1. MgRu2Si [Fm-3m]: r2SCAN meta-GGA ΔEf -0.4 eV atom⁻¹
2. rocksalt CdS: DFT (PBE) magnetic moment 0.0 Bohr magnetons per atom
3. alpha-Rb2Te [Pnma]: r2SCAN+rVV10 density 3.68 g/cm^3, energy above the convex hull of competing phases -153 meV atom⁻¹, cohesion energy 2.59 eV atom⁻¹ [measured: Rb2Te (phase not stated): density = 3.62 g/cm³ (pycnometric)]
4. laurionite-type Ba(OH)I: r2SCAN+rVV10 density 4.75 g/cm^3, energy above the convex hull of competing phases -66 meV atom⁻¹, cohesion energy 4.31 eV atom⁻¹
5. lutetium manganese iron oxide Lu2MnFeO6 [P21/c, no. 14]: r2SCAN+U ΔEf -2.9 eV atom⁻¹
6. POF3 [R-3m, no. 166]: r2SCAN+D4 ΔEf -2.7 eV atom⁻¹
7. barium arsenide Ba3As2 [P4/mbm, no. 127]: DFT (PBE) ΔEf -1.0 eV atom⁻¹
8. tetradymite-type Sb2Te2Se [R-3m]: r2SCAN+rVV10 density 6.18 g/cm^3, energy above the convex hull of competing phases -12 meV atom⁻¹, cohesion energy 2.86 eV atom⁻¹
9. lead oxide PbO [Aem2, no. 39]: optB86b-vdW ΔEf -1.2 eV atom⁻¹ [measured: PbO (β (yellow)): formation enthalpy = -51.94 kcal/mol (298 K)]
10. lead copper fluoride PbCuF6 [P-1, no. 2]: r2SCAN meta-GGA volume 14 Å^3/atom
11. cubic perovskite RbCaH3: G₀W₀@r2SCAN, before the exciton calculated QP gap Eg (G₀W₀, no e–h interaction) 6.20 eV
12. β-As2Te3 [R-3m, no. 166]: r2SCAN+D4 volume 29 Å^3/atom [measured: As2Te3 (C2/m): volume = 28.25 Å³/atom (diffraction)]